At the r2SCAN+D4, averaged at 300 K level, α-GaGeTe shows a mean hole effective mass mh* of 0.24 m_e.

According to r2SCAN, averaged at 300 K, Li2CdGeO4 (Pmn21) has a mean hole effective mass mh* of 2.64 m_e.

According to r2SCAN, averaged at 300 K, FeGaN2 (I-42d) has a mean hole effective mass mh* of 1.56 m_e.

At the r2SCAN+rVV10, averaged at 300 K level, 2H-SnS2 shows a mean hole effective mass mh* of 1.16 m_e.

According to r2SCAN+rVV10, averaged at 300 K, gamma-PdCl2 (P21/c) has a mean hole effective mass mh* of 1.61 m_e.

According to r2SCAN+rVV10, averaged at 300 K, 4H-GaSe has a mean hole effective mass mh* of 0.38 m_e. In the lab, GaSe (P63mc) shows a hole mass of 2.16 m_e (film, 1 layer, in the basal plane, room-temperature ARPES).

At the r2SCAN, averaged at 300 K level, Li2CaTa2O7 (I4/mmm) shows a mean hole effective mass mh* of 2.89 m_e.

According to PBE, averaged at 300 K, TlS (I4/mcm) has a mean hole effective mass mh* of 0.69 m_e. In experiments on it, the hole mass is 0.11 m_e (tetragonal, density-of-states).